Simulation summary

Within HSE06+D3(BJ), C18H14N2S4 [P21/c] ((100)-plane biaxial strain: +0.5%) is found to have a volume of 11.1 Å³ per atom. Experiment gives unstrained C18H14N2S4 (P21/c) a volume of 11.28 Å³/atom (295 K, diffraction).
Within DFT-HSE06, Pt4Si5V [P3m1] is found to have a volume of 15.9 Å³ per atom.
Al2As3In2Sb [P3m1] was studied in vdW-DF-C09, where its volume equals 27.7 Å³ per atom.
Within DFT-PBEsol, BaO3W [Pm-3m] is found to have a volume of 13.0 Å³ per atom.
Within MACE-MPA-0 (machine-learned potential), plutonium diselenide [P4/nmm] ((001)-plane biaxial strain: +0.5%) is found to have a volume of 23.2 Å³ per atom.
Within CHGNet 0.3.0 (machine-learned potential), Ge3Si [P21/m] ((001)-plane biaxial strain: +1%) is found to have a volume of 23.0 Å³ per atom.
GaNiRhZn [F-43m] ((110)-plane biaxial strain: +1.2%) was studied in DFT-r2SCAN, where its volume equals 12.8 Å³ per atom.
Within r²SCAN+D3(BJ), SSe9Ti3Zr2 [P3m1] is found to have a volume of 23.0 Å³ per atom.
Within DFT (LDA), BYNO [Fm-3m] is found to have a volume of 14.5 Å³ per atom. Measurements on it find a volume of 14.99 Å³/atom (diffraction).
Within PET-OMat-S (machine-learned potential), BeLi2MgN2 [R3m] is found to have a volume of 8.8 Å³ per atom.
Within MACE-MPA-0 (machine-learned potential), AuCo2Sn [P4/mmm] is found to have a volume of 14.7 Å³ per atom.
Co3NP [Cmcm] was studied in DFT-HSE06, where its volume equals 9.3 Å³ per atom.
Within DFT-PBEsol, Ba3Sn5 [Cmcm] ((001)-plane biaxial strain: +1%) is found to have a volume of 34.2 Å³ per atom. Measurements on unstrained Ba3Sn5 (Cmcm) find a volume of 34.51 Å³/atom (diffraction).
SnHgS2 [R-3m] (at 1.5 GPa) was studied in DFT-PBEsol, where its volume equals 21.4 Å³ per atom.
Within DFT-r2SCAN, YCo2B2 [I4/mmm] is found to have a volume of 11.8 Å³ per atom. Experimentally, it has a volume of 11.84 Å³/atom (diffraction).
Cu2Mg3P4Zn2 [P-3m1] (uniaxial strain ε = -0.8% along [11-20]) was studied in DFT-r2SCAN, where its volume equals 16.2 Å³ per atom.
IrSn2 [Fm-3m] (+1.6% biaxial strain in the (001) plane) was studied in PET-MAD-S 1.6 (machine-learned potential), where its volume equals 21.9 Å³ per atom. As measured, unstrained IrSn2 (Fm-3m) has a volume of 21.22 Å³/atom (diffraction).
C2Ga4SSe [I-4] was studied in DFT-HSE06, where its volume equals 16.4 Å³ per atom.
Within DFT-r2SCAN, BeCd3S2Te2 [R3m] is found to have a volume of 27.0 Å³ per atom.
Ag2CuNTe4 [P-42c] was studied in MACE-MPA-0 (machine-learned potential), where its volume equals 26.4 Å³ per atom.
Within PET-OMat-S (machine-learned potential), Pt2ZnPb2 [P-3m1] is found to have a volume of 22.9 Å³ per atom.
PdCo2Sn4 [R-3m] was studied in DFT-PBEsol, where its volume equals 18.5 Å³ per atom.
Cs2NaP [P63/mmc] was studied in DFT-r2SCAN, where its volume equals 39.4 Å³ per atom.
spinel titanium disulfide ((110)-plane biaxial strain: +1%) was studied in r²SCAN-L, where its volume equals 19.8 Å³ per atom. In experiments on unstrained TiS2 (C2/m), the volume is 39.12 Å³/atom (diffraction).